Within r2SCAN+D3(BJ), C3H9ISn (P21/m) (at 1.5 GPa) is found to have a lattice constant a of 6.295 Å, a lattice constant b of 7.796 Å, a lattice constant c of 6.626 Å, a density of 2.972 g/cm³, a mean distance to the nearest neighbour of 1.284 Å and a shortest distance from I to its first shell of neighbours of 2.804 Å.
Cu₂ZnGeTe₄ (Ama2) (-0.75% strain applied along the [010] axis) was studied in DFT-r2SCAN, where its lattice constant a equals 8.529 Å, its lattice constant b equals 8.467 Å, its lattice constant c equals 12.02 Å, its density equals 5.937 g/cm³, its mean distance to the nearest neighbour equals 2.573 Å and its shortest distance from Zn to its first shell of neighbours equals 2.617 Å. Measurements on unstrained Cu2ZnGeTe4 (stannite, I-42m) find a density of 6.067 g/cm³ (300 K, X-ray).
Ti₅MoCo₄ (P4/mmm) was studied in DFT-r2SCAN, where its lattice constant a equals 3.031 Å, its lattice constant c equals 14.66 Å, its density equals 7.038 g/cm³, its mean distance to the nearest neighbour equals 2.578 Å, its shortest distance from Ti to its first shell of neighbours equals 2.535 Å and its longest distance from Ti to its first shell of neighbours equals 3.138 Å.
Within DFT-r2SCAN, Fe₂Rh₅Si (Pbam) is found to have a lattice constant a of 5.212 Å, a lattice constant b of 10.06 Å, a lattice constant c of 4.057 Å, a density of 10.21 g/cm³ and a mean distance to the nearest neighbour of 2.471 Å.
Within DFT-r2SCAN, Zr₂ScFe₂Cu (I4mm) (+1.2% isotropic strain within the (110) plane) is found to have a lattice constant a of 4.446 Å, a lattice constant c of 19.82 Å, a density of 6.826 g/cm³, a mean distance to the nearest neighbour of 2.721 Å, a shortest distance from Sc to its first shell of neighbours of 2.732 Å and a longest distance from Sc to its first shell of neighbours of 3.547 Å.
Sr3CuPtO6 (C2/c) was studied in DFT-PBEsol, where its lattice constant a equals 9.322 Å, its lattice constant b equals 9.651 Å, its lattice constant c equals 6.645 Å, its density equals 6.862 g/cm³, its mean distance to the nearest neighbour equals 2.122 Å and its β of the conventional cell equals 91.08 °. Experiment gives it a = 9.324, b = 9.729, c = 6.697 Å (293 K, neutron powder diffraction, on the paper's own axes).
Ti₅W₃CN₃ (Imm2) (at 2 gigapascals) was studied in DFT-r2SCAN, where its lattice constant a equals 6.063 Å, its lattice constant b equals 6.979 Å, its lattice constant c equals 6.985 Å, its density equals 9.493 g/cm³, its mean distance to the nearest neighbour equals 2.028 Å and its shortest distance from N to its first shell of neighbours equals 1.997 Å.
Within DFT-r2SCAN, Cu₅Sn (Cmmm) (at 12 gigapascals) is found to have a lattice constant a of 3.740 Å, a lattice constant b of 10.56 Å, a lattice constant c of 3.724 Å, a density of 9.856 g/cm³, a mean distance to the nearest neighbour of 2.508 Å and a shortest distance from Sn to its first shell of neighbours of 2.611 Å.
CsCl-type YSb was studied in DFT-r2SCAN, where its lattice constant a equals 3.803 Å, its density equals 6.361 g/cm³ and its mean distance to the nearest neighbour equals 3.293 Å. Measurements on YSb (Fm-3m) find a density of 5.97 g/cm³ (298 K).
Within DFT-r2SCAN, Pb₂CSn (Ama2) (+1% isotropic strain within the (001) plane) is found to have a lattice constant a of 3.719 Å, a lattice constant b of 10.80 Å, a lattice constant c of 10.62 Å, a density of 8.486 g/cm³, a mean distance to the nearest neighbour of 2.227 Å and a shortest distance from Sn to its first shell of neighbours of 2.143 Å.
Ni9GeSb2 (P4/mmm) was studied in DFT-r2SCAN, where its lattice constant a equals 3.648 Å, its lattice constant c equals 10.87 Å, its density equals 9.691 g/cm³, its mean distance to the nearest neighbour equals 2.537 Å, its shortest distance from Sb to its first shell of neighbours equals 2.580 Å and its longest distance from Sb to its first shell of neighbours equals 2.613 Å.
AgSnGe₂Te₄ (P2/m) (-0.75% strain applied along the [010] axis) was studied in DFT-r2SCAN, where its lattice constant a equals 7.368 Å, its lattice constant b equals 4.206 Å, its lattice constant c equals 7.399 Å, its density equals 6.758 g/cm³, its mean distance to the nearest neighbour equals 2.973 Å and its shortest distance from Te to its first shell of neighbours equals 2.939 Å.
CmPt₂ (Fd3̄m) (-0.5% strain applied along the [111] axis) was studied in DFT-PBEsol, where its lattice constant a equals 7.623 Å, its density equals 19.11 g/cm³, its mean distance to the nearest neighbour equals 2.843 Å, its shortest distance from Pt to its first shell of neighbours equals 2.690 Å, its longest distance from Pt to its first shell of neighbours equals 2.701 Å and its mean transverse strain equals 0.136 %.
Nb₅Ag₃ (Cmm2) was studied in DFT-r2SCAN, where its lattice constant a equals 3.348 Å, its lattice constant b equals 4.414 Å, its lattice constant c equals 19.14 Å, its density equals 9.257 g/cm³ and its mean distance to the nearest neighbour equals 2.770 Å.
Hf2ZrTiN4 (C2/m) (+1% uniaxial strain along [100]) was studied in DFT-r2SCAN, where its lattice constant a equals 10.59 Å, its lattice constant b equals 3.160 Å, its lattice constant c equals 5.479 Å, its density equals 10.15 g/cm³, its mean distance to the nearest neighbour equals 2.207 Å and its shortest distance from Zr to its first shell of neighbours equals 2.269 Å.
BaSrHf2O6 (Fm-3m) was studied in DFT-HSE06, where its lattice constant a equals 8.296 Å, its density equals 7.888 g/cm³ and its mean distance to the nearest neighbour equals 2.246 Å.
TaMnIr₂ (Pmmm) (at 2 gigapascals) was studied in DFT-PBEsol (remark: not the ground state), where its lattice constant a equals 3.749 Å, its lattice constant b equals 3.865 Å, its lattice constant c equals 3.880 Å, its density equals 18.32 g/cm³, its mean distance to the nearest neighbour equals 2.692 Å and its shortest distance from Mn to its first shell of neighbours equals 2.692 Å.
Within DFT-HSE06, AgCuHgSiS₄ (I4̄) is found to have a lattice constant a of 5.550 Å, a lattice constant c of 10.87 Å, a density of 5.239 g/cm³ and a mean distance to the nearest neighbour of 2.269 Å.
Within HSE06+D3, Ga₄Te₂SeS (Pm) (+1% strain applied along the [010] axis) is found to have a lattice constant a of 6.674 Å, a lattice constant b of 3.939 Å, a lattice constant c of 8.545 Å, a density of 4.881 g/cm³, a mean distance to the nearest neighbour of 2.464 Å and a shortest distance from S to its first shell of neighbours of 2.341 Å.
Within DFT-PBEsol, Hf₂Ti₂Cr₃N₇ (R3m) is found to have a lattice constant a of 3.057 Å, a lattice constant c of 49.35 Å, a density of 8.812 g/cm³, a mean distance to the nearest neighbour of 2.097 Å, a shortest distance from Cr to its first shell of neighbours of 2.051 Å and a longest distance from Cr to its first shell of neighbours of 2.105 Å.
Hf₂PdAs₄ (P4̄m2) was studied in DFT-r2SCAN, where its lattice constant a equals 3.755 Å, its lattice constant c equals 9.223 Å, its density equals 9.742 g/cm³, its mean distance to the nearest neighbour equals 2.614 Å, its shortest distance from Pd to its first shell of neighbours equals 2.467 Å and its longest distance from Pd to its first shell of neighbours equals 2.467 Å.
Within DFT-HSE06, BeZnSe₂ (Cm) (+0.8% strain applied along the [010] axis) is found to have a lattice constant a of 12.65 Å, a lattice constant b of 3.845 Å, a lattice constant c of 6.662 Å, a density of 4.830 g/cm³, a mean distance to the nearest neighbour of 2.290 Å and a shortest distance from Be to its first shell of neighbours of 2.219 Å.
Within DFT-PBEsol, CrAu2 (I4/mmm) (+2.4% uniaxial strain along [001]) is found to have a lattice constant a of 3.361 Å, a lattice constant c of 8.639 Å, a density of 15.17 g/cm³, a mean distance to the nearest neighbour of 2.761 Å, a shortest distance from Au to its first shell of neighbours of 2.761 Å and a longest distance from Au to its first shell of neighbours of 2.915 Å.
Within DFT-PBEsol, Y3GaO (Pm-3m) is found to have a lattice constant a of 4.641 Å, a density of 5.854 g/cm³ and a mean distance to the nearest neighbour of 2.513 Å.
Sn₂PtS₃Se₃ (P3m1) (+0.5% strain applied along the [11̄00] axis) was studied in HSE06+D3, where its lattice constant a equals 3.699 Å, its lattice constant c equals 17.70 Å, its density equals 6.078 g/cm³, its mean distance to the nearest neighbour equals 2.548 Å, its shortest distance from Se to its first shell of neighbours equals 2.481 Å and its longest distance from Se to its first shell of neighbours equals 2.670 Å.
Within DFT-r2SCAN, Zn₃SSeTe (Imm2) (+3% strain applied along the [010] axis) is found to have a lattice constant a of 4.064 Å, a lattice constant b of 4.184 Å, a lattice constant c of 16.74 Å, a density of 5.073 g/cm³, a mean distance to the nearest neighbour of 2.451 Å and a shortest distance from Se to its first shell of neighbours of 2.468 Å.
Within r2SCAN+D3(BJ), C₄H₅BrN₂O (P1̄) (at 4 gigapascals) (remark: doubtful: two programs disagree under rVV10) is found to have a lattice constant a of 6.166 Å.
In₄PAsSb₂ (Aem2) (at 2 gigapascals) was studied in DFT-r2SCAN, where its lattice constant a equals 8.800 Å, its lattice constant b equals 8.776 Å, its lattice constant c equals 12.36 Å, its density equals 5.629 g/cm³, its mean distance to the nearest neighbour equals 2.625 Å and its shortest distance from As to its first shell of neighbours equals 2.611 Å.
MgGeO₃ (P2₁/m) was studied in HSE06+D3, where its lattice constant a equals 5.521 Å, its lattice constant b equals 2.974 Å, its lattice constant c equals 7.460 Å, its density equals 3.967 g/cm³, its mean distance to the nearest neighbour equals 1.785 Å and its β of the conventional cell equals 97.85 °. When MgGeO3 (ilmenite, R-3) is measured, the density is 4.97 g/cm³.
TaNb3Fe8 (R3m) (no spin) was studied in DFT-r2SCAN, where its lattice constant a equals 4.729 Å, its lattice constant c equals 23.15 Å, its density equals 10.07 g/cm³ and its mean distance to the nearest neighbour equals 2.496 Å.
HfSe₃ (Cmcm) (-0.5% isotropic strain within the (010) plane) was studied in HSE06+D3, where its lattice constant a equals 5.338 Å, its lattice constant b equals 19.36 Å, its lattice constant c equals 3.692 Å, its density equals 7.232 g/cm³, its mean distance to the nearest neighbour equals 2.519 Å and its shortest distance from Hf to its first shell of neighbours equals 2.694 Å.
VSn₂Se₆ (C2/m) (+2% strain applied along the [010] axis) was studied in r2SCAN+D3(BJ), where its lattice constant a equals 19.68 Å, its lattice constant b equals 3.779 Å, its lattice constant c equals 5.889 Å, its density equals 5.778 g/cm³, its mean distance to the nearest neighbour equals 2.616 Å and its shortest distance from V to its first shell of neighbours equals 2.535 Å.